formula  space group  system  functional  remark  result  experimental value
NiSiO3  C2/c  -  r²SCAN+U  -  computed E_g^dir 3.66 eV  -
FeIr3O6  R3  -  r²SCAN+U  -  net spin moment 0.00 μB/atom  -
Al₂TaO₄N  Pnma  -  DFT-r2SCAN  -  electronic contribution to the dielectric constant 4.22; lowest zone-center optical phonon frequency 76 1/cm; maximum zone-center phonon frequency with LO-TO splitting 961 1/cm  -
MgBr2·6H2O  C2/m  -  DFT-HSE06  -  computed electronic band gap 5.62 eV  -
BeSnP₂  I-42d  -  DFT-r2SCAN  -  formation enthalpy -0.30 eV/atom  -
Na₂Mg₂Zn₁₅  R-3m  -  DFT-r2SCAN  -  ⟨ε_2^inter⟩ (λ = 800–2500 nm) 71.0; mean absorption cross section per unit volume of a small sphere in water at wavelengths from 700 to 1350 nm 2.3 μm² per μm³; mean absorption cross section per unit volume of a small sphere in water at wavelengths from 400 to 700 nm 8.8 μm² per μm³  -
WC-type ZrTe  -  (11-20) face  DFT-r2SCAN  -  surface formation energy 1.10 J m⁻²  -
YInSe₂  R-3m  temperature: 600, bands: hse06, carriers: holes, doping: 19  AMSET without the carriers' screening of phonons (r²SCAN's bands fitted to HSE06's, with spin-orbit coupling)  -  AMSET hole drift mobility at T = 600 K 33 cm² V⁻¹ s⁻¹; AMSET hole mobility along the second-best axis at 600 K 21 cm² V⁻¹ s⁻¹; POP share of the total hole scattering rate at 600 K (pure crystal) 97 %; Fröhlich scattering rate for holes in the pristine material at 600 K 217.6 per ps; hole mobility at p = 10¹⁹ cm⁻³ and 600 K (AMSET) 32 cm² V⁻¹ s⁻¹; AMSET electrical conductivity at 600 K for a hole concentration of 10¹⁹ cm⁻³ 52 S/cm  -
BNTe3  P321  -  DFT-HSE06  -  computed E_g^dir 0.64 eV  -
Fe₃GaAsTe₃  P-3m1  double counting: fixed, bands: r2scan, kelvin: 600, wavelength: 5000  r²SCAN+DMFT at 600 K with no U on the anions and a fixed double counting, paramagnetic, from the conductivity under 0.5 eV  -  DMFT plasma frequency from the optical conductivity below 0.5 eV 2.46 eV  -
ordered Hf₀.₇₅Zr₀.₂₅C  R-3m  start: r²SCAN  G₀W₀@r²SCAN  -  G0W0 electron lifetime at 2 eV 15.9 fs; G₀W₀ IMFP for 2 eV electrons 15.2 nm; G0W0 hole lifetime at 2 eV 14.6 fs; G0W0 hole inelastic mean free path at 2 eV 7.9 nm; G₀W₀ IMFP for 5 eV electrons 2.8 nm  -
RhIr₃S₆  P-1  temperature: 300  Boltzmann equation in r²SCAN  -  average κ_L (r2SCAN, 300 K) 22.5 W/(m·K); minimum over directions of the lattice thermal conductivity κ_l at 300 K from r2SCAN Boltzmann transport 18.28 W/(m·K); κ_L anisotropy (max/min) at 300 K from the r²SCAN phonon BTE 1.41; average frequency-normalised phonon linewidth at 300 K (Boltzmann transport, r2SCAN) 0.34 %; wave-like tunneling fraction of the lattice thermal conductivity at 300 K from the Boltzmann transport equation with r2SCAN 0.57 %  -
Ag2B4O7  I41cd  -  DFT-HSE06  -  net spin moment 0.00 μB/atom  -
orthorhombic PtSi  Pnma  -  DFT-r2SCAN  -  ρλ figure of merit 17.1 10⁻¹⁶ Ω m²; ρ × λ (best axis) 15.4 10⁻¹⁶ Ω m²; highest ρλ among the transport axes 19.2 10⁻¹⁶ Ω m²; transport spin polarisation P_t (negative for minority spin) 0.00 %  -
TbFe₆Sn₄  R-3m  (11-20) face  DFT-r2SCAN  -  surface formation energy 1.02 J m⁻²  -
PbHfO₃  I4/m  (110) face  DFT-r2SCAN  -  surface formation energy 0.31 J m⁻²  -
AgIn6Se7  R-3  -  DFT-PBEsol  -  density ρ 6.81 g cm⁻³; energy above the lowest-energy combination of other phases 23 meV atom⁻¹; density of states at the Fermi energy 0.29 per eV per atom  -
SrCuO₂  Cmcm  -  r²SCAN+U with independent particles and r²SCAN+U's gap, where absorption reaches 1 per μm  by direct transitions alone, 0.06 eV above the indirect gap  threshold energy hν for an absorption coefficient of 1 per micron 1.87 eV  -
Pd₅SnGe₂  I4/mcm  start: r²SCAN  G₀W₀@r²SCAN  -  G0W0 electron lifetime at 2 eV 10.6 fs; G₀W₀ IMFP for 2 eV electrons 5.1 nm; G0W0 hole lifetime at 2 eV 10.5 fs; G0W0 hole inelastic mean free path at 2 eV 1.2 nm; G₀W₀ IMFP for 5 eV electrons 1.7 nm  -
Rb3Ba2WReSiO12  P-1  -  r²SCAN0  -  static ε_r 6.1  -
Hf₇Zr₈GeO₃₂  I-42m  -  DFT-HSE06  -  computed electronic band gap 5.59 eV  -
LiNbO3-type ZnSnO₃  -  temperature: 300, bands: hse06, carriers: electrons, doping: 19  AMSET (r²SCAN's bands fitted to HSE06's, with spin-orbit coupling)  -  AMSET-calculated electron mobility μ_e at 300 K 184 cm² V⁻¹ s⁻¹; electron mobility μ_e at 300 K along the second-highest-mobility axis (AMSET) 185 cm² V⁻¹ s⁻¹; ratio of POP to total scattering rate for electrons in the pristine crystal at T = 300 K 94 %; 1/τ_POP (electrons, pure crystal, 300 K) 37.0 per ps; electron drift mobility μ computed using AMSET at a carrier density of 10¹⁹ cm⁻³ and 300 K 173 cm² V⁻¹ s⁻¹; n-type electrical conductivity from AMSET at a carrier density of 10¹⁹ cm⁻³ and T = 300 K 276 S/cm  ZnSnO3 (amorphous): electron mobility 30 cm²/(V s) (film, equal parts ZnO and SnO2)
TlCdAsSe₃  Pmn2₁  -  DFT-r2SCAN  -  formation enthalpy -0.43 eV/atom  -
CaMg₂Bi₂  P-3m1  temperature: 300  Boltzmann equation in PET-MAD, on a structure that the potential relaxed and DFT didn't  -  proportion of lattice thermal conductivity due to interband phonon tunnelling at 300 K (Boltzmann transport, machine-learned interatomic potential) 1.14 %; fractional four-phonon scattering rate Γ_4/Γ_tot of heat-carrying phonons at 300 K from the Boltzmann transport equation (BTE) using an ML interatomic potential 14.4 %; κ-weighted median phonon MFP (MLIP, BTE, 300 K) 53.6 nm; a-axis lattice thermal conductivity at 300 K (BTE, machine-learned potential) 3.90 W/(m·K); bb component of the lattice thermal conductivity tensor at 300 K (BTE with MLIP force constants) 3.90 W/(m·K); κ_ph ∥ c (300 K, BTE, ML potential) 3.62 W/(m·K)  thermal conductivity 2.9 W/(m K) (polycrystal, 302 K, less the electrons' part), thermal conductivity 2.91 W/(m K) (polycrystal, 295 K, less the electrons' part, measured total less Wiedemann-Franz electronic part)
Sc2ZrNb2Sn2H8  P4/mmm  -  DFT-r2SCAN  -  volume 11.8 Å³ per atom  -
Cu2MgGeTe4  I-42m  temperature: 900, bands: hse06, carriers: holes, doping: 19  AMSET without the carriers' screening of phonons (r²SCAN's bands fitted to HSE06's, with spin-orbit coupling)  -  S (AMSET, p = 10¹⁹ cm⁻³, T = 900 K) 414 μV/K; maximum p-type power factor at 900 K from AMSET 45.4 μW/(cm K²); (S²σ)_max for hole doping along the highest-PF axis (AMSET, T = 900 K) 47.6 μW/(cm K²); p-type power factor anisotropy at 900 K (AMSET, best-axis peak over worst-axis value at the same doping) 1.2; maximum p-type thermoelectric figure of merit at 900 K (assumed κ_L) 1.83  -
YCo₃O₆  P2₁/c  -  DFT-HSE06  -  computed electronic band gap 3.50 eV  -
Mg₂Si₅N₈  Cc  -  DFT-HSE06  -  κ_L along the highest-κ_L direction (BTE, HSE06, 300 K) 13.75 W/(m·K)  -
Zn(OH)₂·H₂O  P31c  -  DFT-r2SCAN  -  static ε_r 4.7  -
Tl₂NiMnO₆  P2₁/c  (11-2) face  DFT-r2SCAN  -  surface formation energy 1.08 J m⁻²  -
Li₅Ti₄Nb₅SiO₂₅  P1  -  DFT-r2SCAN  without LO-TO splitting  highest Γ-point phonon frequency 1026 1/cm  -
Ca3WO6  P21/c  -  DFT-r2SCAN  -  net spin moment 0.00 μB/atom  -